DFT results

* Ge$_{3}$SiO$_{8}$ in C2, No. 5, Al substitutional on Ge (site 2 of 2), 1 out of 6: r²SCAN (remark: doubtful) substitution energy -1.1 eV
* Zr$_{3}$RuW$_{2}$Si$_{3}$, (010)-cut slab, thickness ≈ 12 Å, indexed as {10-10} in the underlying hexagonal cell: GGA-PBE WF 3.9 eV
* AlGa$_{3}$Sb$_{4}$ in P-43m, No. 215, Cd substitutional on Ga, 1 out of 12: GGA-PBE (remark: doubtful) substitution energy 0.5 eV
* CdZnSSe in P3m1, No. 156, neutral missing Cd atom (next to 3 S and 1 Se), 32-site supercell, all Δμ = 0 relative to the elemental phases: LDA (remark: doubtful: it includes the strain energy of another functional's geometry) formation energy 3.9 eV
* CoNi$_{3}$Si$_{8}$ in Cmmm, No. 65, neutral missing Ni atom (site 1 of 2), 24-site supercell, all Δμ = 0 relative to the elemental phases: GGA-PBEsol (remark: doubtful: it includes the strain energy of another functional's geometry) formation energy 2.8 eV
* Ba$_{2}$LaCu$_{3}$O$_{6}$ in P4/mmm, No. 123, neutral missing O atom (5-fold site), 24-site supercell, all Δμ = 0 relative to the elemental phases: GGA-PBEsol formation energy 4.1 eV
* HfSnO$_{4}$ in C2/m, No. 12, (100) slab, 10.5 Å thick: GGA-PBE E$_{vac}$ − E$_{CBM}$ 4.3 eV
* B2 TiZn, (110) slab, 6.6 Å thick: GGA-PBEsol WF 4.4 eV
* Mn in Fm-3m, (110) surface, 5.0 Å film: GGA-PBE (remark: doubtful) theoretical electronic band gap 0.0 eV; vs experimental value: bulk Mn (P4132): band gap 0 eV (a metal, no gap)
* GeSi$_{4}$ in R3m, No. 160, neutral missing Ge atom (site 1 of 2), 30 atoms/cell: GGA-PBEsol average outward displacement of the defect's nearest neighbors -0.388 Å, max. displacement of host atoms 0.658 Å
* NbMo$_{3}$Co$_{8}$ in P-4m2, No. 115: GGA-PBE magnetic moment 0.5 Bohr magnetons per atom
* niobium monocarbide (NbC) in P6$_{3}$/mmc, No. 194, (10-10) slab, 10.7 Å thick: GGA-PBEsol average distance from each atom to its closest neighbor 2.178 Å, film thickness (nucleus to nucleus) 9.296 Å, shortest interatomic distance d$_{min}$ 2.135 Å